{"compound": "Rb2HgSe", "space_group": "Fm-3m", "method": "DFT-HSE06", "theoretical energy band gap [eV]": 2.66}
{"compound": "Sc2WRe3", "space_group": "P63/mmc", "system": "(10-11) surface", "method": "DFT-r2SCAN", "workfunction [eV]": 3.43}
{"compound": "SrLaAgHgO4", "space_group": "P2/m, No. 10", "method": "DFT-HSE06", "theoretical energy band gap [eV]": 3.62}
{"compound": "Ir2Ga intermetallic", "space_group": "P2/m, No. 10", "method": "DFT-r2SCAN", "bulk modulus B0 [GPa]": 275}
{"compound": "calcium manganese zirconium oxide (Ca2MnZr3O9)", "space_group": "P-3, No. 147", "system": "(0001) slab, on: cation", "method": "DFT-r2SCAN", "E_ads(H2O) on a metal or metalloid ion [eV]": -0.76, "E_ads(NH3) on a metal or metalloid ion [eV]": -0.93, "cation-site adsorption energy of H2O relative to that of NH3 [eV]": 0.16}
{"compound": "Li2GaRhTi2O8", "space_group": "P212121", "system": "(010) surface", "method": "the study of adsorption in HSE06 (starting from r2SCAN's structures)", "CO adsorption energy (HSE06) [eV]": -1.64, "NH3 adsorption energy (HSE06) [eV]": -1.51, "HSE06 adsorption energy difference (CO minus NH3) [eV]": -0.14}
{"compound": "yttrium niobium oxide (YNb3O6)", "space_group": "Cmc21, No. 36", "method": "DFT-r2SCAN", "theoretical smallest direct band-gap energy Eg,dir [eV]": 1.65}
{"compound": "Ba2SrH4Cl2", "space_group": "I4/mmm, No. 139", "method": "an estimate of Ce³⁺'s light (r2SCAN+U ΔSCF and a learned potential's force constants)", "estimated Ce³⁺ Stokes shift [eV]": 0.46, "estimated FWHM of each of the two Ce³⁺ emission bands at 300 K [meV]": 366}
{"compound": "magnesium indium nitride (Mg2InN)", "space_group": "Cmcm, No. 63", "method": "DFT-r2SCAN", "magnetic moment [μB per atom]": 0.00}
{"compound": "CsGaOF2", "space_group": "Pbcm", "method": "DFT-r2SCAN", "bulk modulus B0 [GPa]": 24}
{"compound": "BiZn7O3F13", "space_group": "P21/m, No. 11", "method": "DFT-r2SCAN", "electronic contribution to the dielectric constant from r2SCAN": 3.12}
{"compound": "CaCu3Ga intermetallic", "space_group": "I4mm, No. 107", "method": "DFT-PBEsol", "magnetic moment [μB per atom]": 0.00}
{"compound": "tantalum oxide (Ta2O5)", "space_group": "P63/mmc, No. 194", "method": "DFT-HSE06", "V/N [Å3/atom]": 14.3, "measured": "Ta2O5 (Pmmm): volume 12.73 Å³/atom (diffraction)"}
{"compound": "PdTi7Si16O48", "space_group": "P1, No. 1", "method": "r2SCANh", "theoretical Eg^SOC [eV]": 2.29, "theoretical density [g/cm^3]": 3.29, "decomposition energy (negative if stable) [meV atom⁻¹]": 85}
{"compound": "HfNi15Cu14H16", "space_group": "P4", "system": "(001) surface", "method": "DFT-r2SCAN", "remark": "on the HfNi4H5 side of (001), next to Hf and Ni", "dissociative chemisorption energy of H2 with fragments on neighbouring sites at the r²SCAN level [eV]": -0.25}
{"compound": "gallium aluminum oxide (Ga9Al7O24)", "space_group": "P1, No. 1", "method": "DFT-r2SCAN", "heat of formation [eV/atom]": -2.59}
{"compound": "BaPdPt2 intermetallic", "space_group": "Cm, No. 8", "method": "DFT-r2SCAN", "heat of formation [eV/atom]": -0.69}
{"compound": "cesium zinc bismuth phosphide (Cs3Zn3BiP2)", "space_group": "Cmcm, No. 63", "system": "(112) slab", "method": "DFT-r2SCAN", "surface energy [J/m2]": 0.31}
{"compound": "RhTi2Se4", "space_group": "C2/m", "system": "(101) surface", "method": "DFT-r2SCAN", "non-dissociative H2 adsorption energy with the r2SCAN functional [eV]": -0.10}
{"compound": "hafnium mercury carbide (Hf9Hg5C8)", "space_group": "P-3m1, No. 164", "method": "DFT-r2SCAN", "heat of formation [eV/atom]": -0.81}
{"compound": "magnesium palladium telluride (MgPd3Te4)", "space_group": "P-3m1, No. 164", "method": "DFT-PBEsol", "theoretical energy band gap [eV]": 0.00}
{"compound": "Mg2Zn7InSbTeO16", "space_group": "C2221", "method": "DFT-HSE06", "heat of formation [eV/atom]": -1.67}
{"compound": "CePd4Al8 intermetallic", "space_group": "I4/mmm, No. 139", "system": "face: (0 0 1)", "method": "r2SCAN, with faces that a learned potential relaxed and DFT didn't", "5 nm particle formation energy from slabs optimized with a machine learning potential rather than DFT [eV/atom]": -0.520}
{"compound": "eta-AuSn4(010)", "space_group": "Ccce, No. 68", "method": "DFT-r2SCAN", "workfunction [eV]": 4.05}
{"compound": "W3Te2Se4", "space_group": "P3m1, No. 156", "method": "DFT-HSE06", "theoretical smallest direct band-gap energy Eg,dir [eV]": 1.05}
{"compound": "Tl2Si4O9", "space_group": "P63/m", "method": "DFT-r2SCAN", "bulk modulus B0 [GPa]": 104}
{"compound": "ZnGeSe3", "space_group": "P2221, No. 17", "method": "DFT-r2SCAN", "theoretical density [g/cm^3]": 4.91, "decomposition energy (negative if stable) [meV atom⁻¹]": 14, "cohesive energy Ec [eV/atom]": 3.10}
{"compound": "zirconium tungsten carbide (ZrWC2)", "space_group": "P63/mmc, No. 194", "method": "DFT-r2SCAN", "theoretical density [g/cm^3]": 10.89, "decomposition energy (negative if stable) [meV atom⁻¹]": 26, "cohesive energy Ec [eV/atom]": 7.78, "DOS at the Fermi level [per eV per atom]": 0.03}
{"compound": "Al2SnS4", "space_group": "I4", "method": "a learned potential, on slabs that it relaxed and DFT didn't", "weighted surface energy ⟨γ⟩ from the Wulff construction (slabs optimised with an ML potential, not with DFT) [J/m2]": 0.38, "relative area of the predominant {hkl} family on the equilibrium crystal shape (ECS), from MLIP-optimized slabs without DFT reoptimization [%]": 38, "Wulff shape flatness (MLIP-relaxed slabs, no DFT relaxation)": 1, "Wulff shape elongation (MLIP-relaxed slabs, no DFT relaxation)": 3.04, "sphericity Ψ of the Wulff construction from slabs optimized with a machine-learned interatomic potential and not with DFT": 0.82}
{"compound": "Bi2O3(SeO4)", "space_group": "P21/c", "method": "r2SCAN+rVV10", "V/N [Å3/atom]": 13.4}
{"compound": "Zn3AsTe2", "space_group": "Imm2, No. 44", "method": "r2SCAN+rVV10", "bulk modulus B0 [GPa]": 56}
{"compound": "Ti5Si2Te2", "space_group": "Cmce, No. 64", "method": "DFT-r2SCAN", "V/N [Å3/atom]": 17.6}